Simulation summary

Within GFN1-xTB (tight binding), B4P3Sb (Amm2, No. 38) (under uniaxial strain of +0.75% in the [001] direction) is found to have a volume per atom of 13.2 Å3/atom. ordered Cd0.25Hg0.25Zn0.5S (Cm, No. 8) (under uniaxial strain of -1.5% in the [010] direction) was studied in MACE-MPA-0+D3(BJ) (machine-learned potential), where its volume per atom equals 22.3 Å3/atom. Within LDA, Y4AlGaSi4 (C2/m) is found to have a volume per atom of 19.3 Å3/atom. ordered Si0.5Sn0.5 (Cm, No. 8) (at 6 GPa) was studied in GFN1-xTB (tight binding) (remark: doubtful: this method may have relaxed the cell to another structure than the given one), where its volume per atom equals 24.2 Å3/atom. YPd2Ge2 (I4/mmm, No. 139) was studied in r2SCAN, where its volume per atom equals 18.2 Å3/atom. HAlSe2 (Cm, No. 8) was studied in LDA, where its volume per atom equals 18.8 Å3/atom. ordered AgGaSe0.5S0.5Te (P1, No. 1) was studied in SevenNet-0 (machine-learned potential), where its volume per atom equals 27.7 Å3/atom. Zr2GaSi2 (C2/c) was studied in PET-OMat-S (machine-learned potential), where its volume per atom equals 17.2 Å3/atom. ordered Cs1.5Rb0.5S (P-4m2, No. 115) was studied in PET-OMat-S (machine-learned potential), where its volume per atom equals 45.0 Å3/atom. Experimentally, unstrained BAs (F-43m) has a volume of 13.63 Å³/atom (diffraction). cubic BAs (F-43m) (+2% uniaxial strain along [001]) was studied in PET-OMAD-S+D3(BJ) (machine-learned potential), where its volume per atom equals 13.4 Å3/atom. Measurements on FeC2N2S2 (C2/m) find a volume of 16.92 Å³/atom (10 K, diffraction). Within rVV10, FeC2N2S2 (P-1, No. 2) is found to have a volume per atom of 16.5 Å3/atom. Within optB88-vdW, ordered In0.25Ga0.75As0.5Sb0.5 (Amm2, No. 38) (at 2 GPa) is found to have a volume per atom of 27.2 Å3/atom. Within SevenNet-l3i5 (machine-learned potential), BaTl2 (Imma, No. 74) is found to have a volume per atom of 35.7 Å3/atom. LaRh2Pt3 (Cmmm, No. 65) was studied in MACE-MPA-0 (machine-learned potential), where its volume per atom equals 18.7 Å3/atom. Within PET-OMAD-S+D3(BJ) (machine-learned potential), Ba2LaBiO6 (C2/m) (-4.5% uniaxial strain along [010]) is found to have a volume per atom of 16.3 Å3/atom. Within HSE06, YZrAs (I4/mmm, No. 139) is found to have a volume per atom of 21.9 Å3/atom. BaTaNbF6 (P312) was studied in PET-MAD-S 1.6 (machine-learned potential), where its volume per atom equals 15.1 Å3/atom. LaAlCO (R-3m, No. 166) was studied in r2SCAN, where its volume per atom equals 15.4 Å3/atom. Within PET-MAD-S 1.6 (machine-learned potential), ordered Mg0.25Zn0.75S0.25Te0.75 (R3m, No. 160) is found to have a volume per atom of 27.1 Å3/atom. Within BEEF-vdW, ScAsTe (P4/nmm) is found to have a volume per atom of 22.8 Å3/atom. Al6As5Sb (C222, No. 21) (at 1 GPa) was studied in r2SCAN, where its volume per atom equals 23.6 Å3/atom. Experiment gives Ta2C (P-3m1) a volume of 13.77 Å³/atom (293 K, diffraction). alpha-Ta2C (P-3m1) was studied in SCAN+rVV10, where its volume per atom equals 13.6 Å3/atom. Pt5Al (P-62m, No. 189) was studied in r2SCAN, where its volume per atom equals 15.0 Å3/atom. Within SG4, Ag2HgGeTeSSe2 (P1, No. 1) is found to have a volume per atom of 25.8 Å3/atom. Within OFR2, Sc2HfC2 (Immm) is found to have a volume per atom of 15.1 Å3/atom. Measurements on AsSeI (P21/c) find a volume of 30.09 Å³/atom (diffraction). Within rev-vdW-DF2, AsSeI (P3m1) is found to have a volume per atom of 28.6 Å3/atom. NbWTi2Si4 (Pmm2, No. 25) was studied in r2SCAN, where its volume per atom equals 15.1 Å3/atom. YV2Ga2 (I4/mmm, No. 139) (at 20 GPa) was studied in HSE06, where its volume per atom equals 15.3 Å3/atom. Y2ScPt6Pd3 (C2/m, No. 12) (-0.75% (010) biaxial strain) was studied in PET-MAD-S 1.6 (machine-learned potential), where its volume per atom equals 16.7 Å3/atom. Rb2CuAuO4 (Amm2) was studied in MACE-MPA-0+D3(BJ) (machine-learned potential), where its volume per atom equals 20.8 Å3/atom. Zn3Al (P-1, No. 2) was studied in HSE06, where its volume per atom equals 15.7 Å3/atom. LiVF6 (C2/m, No. 12) was studied in PBEsol, where its volume per atom equals 13.5 Å3/atom.